Calculated properties

[r2SCAN] Si3PH6 (I213): atomic volume = 45.1 Å³ per atom
[r²SCAN+rVV10] CaTe₄Y₂ (C2/m, no. 12): atomic volume = 34.4 Å³ per atom
[r²SCAN+U] sarcopside-type nickel phosphate: atomic volume = 10.7 Å³ per atom; vs experimental value: volume 10.65 Å³/atom (diffraction)
[r²SCAN+rVV10] Cr₂Se₅Sn (C2/m, no. 12): atomic volume = 22.6 Å³ per atom
[r2SCAN] CuRh₂Se₄ (Fd3̄m, no. 227): atomic volume = 19.5 Å³ per atom
[r²SCAN+U] Cu2V2O7 (Fdd2): atomic volume = 12.8 Å³ per atom; vs experimental value: volume 12.67 Å³/atom (diffraction)
[r²SCANh] PtTiO4 (Cmmm): atomic volume = 10.6 Å³ per atom
[r²SCAN+rVV10] BiNbO3(O2) (P21/m): atomic volume = 12.6 Å³ per atom
[r²SCAN+rVV10] BaGe₂N₅Nb (R3m, no. 160): atomic volume = 13.4 Å³ per atom
[r2SCAN] B₃BaIr₅ (P1, no. 1): atomic volume = 15.6 Å³ per atom
[r2SCAN] LiPaUO6 (C2/c): atomic volume = 12.3 Å³ per atom
[r2SCAN] Gd₂O₅Zr (Cmcm, no. 63): atomic volume = 16.2 Å³ per atom
[r2SCAN] stannite-type silver zinc tin sulfide: atomic volume = 22.9 Å³ per atom
[r²SCAN+rVV10] BiZn2RhO5 (Pmc21): atomic volume = 12.6 Å³ per atom
[r²SCAN+rVV10] Y2TaTe5 (P-1): atomic volume = 32.8 Å³ per atom
[r2SCAN] Gd₃O₆Ru (Ia3̄, no. 206): atomic volume = 14.4 Å³ per atom